Computed values

According to PBEsol, Cd4SSe3 (space group P-4m2, no. 115) has a volume of 27.2 Å³ per atom.
At the r2SCAN level, Al2In3As5 (space group R3m, no. 160) (P = 2 GPa) shows a volume of 25.4 Å³ per atom.
According to r2SCAN, SrSnS2 (space group R-3m) has a volume of 26.5 Å³ per atom.
According to PBEsol, MnSr2O4 (space group I4/mmm, no. 139) (remark: not the ground state) has a volume of 12.6 Å³ per atom. Measurements on it find a volume of 12.80 Å³/atom (diffraction).
According to r2SCAN, K2CsI3 (space group P-3m1, no. 164) has a volume of 49.0 Å³ per atom.
According to r2SCAN+rVV10, beta-diplatinum silicide has a volume of 14.4 Å³ per atom. In experiments on Pt2Si (I4/mmm), the volume is 15.49 Å³/atom (diffraction).
At the r2SCAN level, GaAlZnO4 (space group Imma, no. 74) shows a volume of 9.9 Å³ per atom.
At the HISS+SOC level, GaRh3CaGe (space group P-6m2, no. 187) shows a volume of 16.9 Å³ per atom.
According to HSE06+D3(BJ), thionyl chloride (space group P21/m, no. 11) (P = 4 GPa) has a volume of 19.3 Å³ per atom.
At the PBEsol level, B4N3P (space group Cm, no. 8) (under biaxial strain of -0.5% in the (001) plane) shows a volume of 7.2 Å³ per atom.
At the SevenNet-0 (machine-learned potential) level, Au5Y (space group F-43m, no. 216) shows a volume of 20.1 Å³ per atom.
At the HSE06 level, Hf2C (space group P-3m1) shows a volume of 16.6 Å³ per atom.
According to PBEsol, In4Cu2Ni (space group R-3m, no. 166) (under biaxial strain of +1% in the (0001) plane) has a volume of 19.0 Å³ per atom.
At the PET-OMat-S+D3(BJ) (machine-learned potential) level, AlIn2Sc2N5 (space group R-3m, no. 166) shows a volume of 11.2 Å³ per atom.
According to HSE03, VRbCl3 (space group P63/mmc, no. 194) (remark: not the ground state; doubtful: it relaxed to a cell whose proportions differ from the given one's by over 8%) has a volume of 27.5 Å³ per atom. Experiment gives VRbCl3 (P63/mmc) a volume of 25.77 Å³/atom (diffraction).
At the HSE06 level, Ti2NSb (space group P63/mmc, no. 194) shows a volume of 14.2 Å³ per atom.
According to r2SCAN+rVV10, W6PtAg (space group Pm-3) has a volume of 15.6 Å³ per atom.
At the PBEsol level, Zn4BeS3Te2 (space group R3m, no. 160) (under biaxial strain of +2% in the (10-10) plane) shows a volume of 22.1 Å³ per atom.
At the SevenNet-0+D3(BJ) (machine-learned potential) level, strontium pyrotantalate (space group Cmcm, no. 63) (P = 20 GPa) shows a volume of 12.2 Å³ per atom. In the lab, Sr2Ta2O7 (Cmc21) at ambient pressure shows a volume of 13.84 Å³/atom (diffraction).
At the rMS-RPBEl level, MoZr5N6 (space group P-3m1, no. 164) shows a volume of 11.8 Å³ per atom.
At the PBEsol level, Co2VNbTi8 (space group I4/mmm, no. 139) (under biaxial strain of +1% in the (001) plane) shows a volume of 15.0 Å³ per atom.
According to PET-OMAD-S (machine-learned potential), BaCaZn2Ge2 (space group P-3m1) has a volume of 23.5 Å³ per atom.
According to BEEF-vdW, Ru5TiSi4 (space group P4/mmm, no. 123) has a volume of 13.1 Å³ per atom.
At the PET-OMat-S (machine-learned potential) level, Ag2BiAsO6 (space group C2) (-1.2% uniaxial strain along [100]) shows a volume of 14.4 Å³ per atom.